{"compound": "IrSi", "space_group": "F4̄3m, cubic", "system": "under 12 GPa", "method": "r2SCAN", "volume [Å³ per atom]": 17.5, "expt.": "IrSi (Pnma) at ambient pressure: volume 13.99 Å³/atom (diffraction)"}
{"compound": "Hf₂Ni₂GeSi₃", "space_group": "Pm, monoclinic", "method": "SevenNet-l3i5 (machine-learned potential)", "remark": "doubtful: it relaxed to a cell whose proportions differ from the given one's by over 8%", "volume [Å³ per atom]": 15.7}
{"compound": "Ni2InSb", "space_group": "Pmn21", "method": "PBEsol", "volume [Å³ per atom]": 16.0}
{"compound": "MnZn₃SeTe₃", "space_group": "Amm2, orthorhombic", "method": "TASK", "net magnetic moment μ [Bohr magnetons per atom]": 0.62}
{"compound": "Ga₃AlN₄", "space_group": "P3m1, trigonal", "system": "under uniaxial strain of +2% in the [0001] direction", "method": "GFN1-xTB (tight binding)", "volume [Å³ per atom]": 13.0}
{"compound": "Ti₂HfCN₂", "space_group": "P3m1, trigonal", "method": "PBE", "electronic DOS in a window of about ±0.2 eV centered on the Fermi energy [states/eV per atom]": 0.363}
{"compound": "TiWO₅", "space_group": "Amm2, orthorhombic", "system": "under biaxial strain of -1.2% in the (010) plane", "method": "PBEsol+U", "volume [Å³ per atom]": 12.7}
{"compound": "HfZr3O8", "space_group": "Amm2", "method": "rev-vdW-DF2", "remark": "doubtful", "hole effective mass (harmonic mean over directions) [m0]": 1.511}
{"compound": "B₈N₇P", "space_group": "Cm, monoclinic", "system": "under uniaxial strain of +0.8% in the [100] direction", "method": "RPBE", "calculated Eg (direct) [eV]": 0.893}
{"compound": "Sc3Ga2AlN6", "space_group": "Cm", "system": "-0.8% biaxial strain in the (100) plane", "method": "PBEsol", "average electron effective mass [m0]": 0.32}
{"compound": "MnGe", "space_group": "P2₁3, cubic", "method": "rev-vdW-DF2", "net magnetic moment μ [Bohr magnetons per atom]": 0.97, "expt.": "saturation moment per atom 1 μB (cubic B20 (FeSi type), ceramic, high-field magnetisation)"}
{"compound": "Mo₄S₃Se₃Te₂", "space_group": "P3m1, trigonal", "method": "PBE+D3(BJ)", "volume [Å³ per atom]": 19.7}
{"compound": "Ga₇AlP₃As₅", "space_group": "Cm, monoclinic", "system": "uniaxially strained by +3% along [001], zero transverse strain", "method": "GFN1-xTB (tight binding)", "strain-induced change in total energy [meV per atom]": 6.831, "uniaxial normal stress (compression negative) [GPa]": 3.077}
{"compound": "wurtzite SiGe", "space_group": "P63mc", "system": "+3.6% biaxial strain in the (0001) plane", "method": "r2SCAN", "remark": "doubtful: the gap is so narrow that the bands may be crossed or inverted", "calculated Eg (direct) [eV]": 0.137}
{"compound": "LaCuHf₂O₆", "space_group": "P4/mmm, tetragonal", "method": "revPBE", "remark": "doubtful", "hole effective mass (harmonic mean over directions) [m0]": 3.545}
{"compound": "HfSiC2", "space_group": "P63mc", "system": "at 6 GPa", "method": "PBEsol", "calculated Eg (direct) [eV]": 0.966}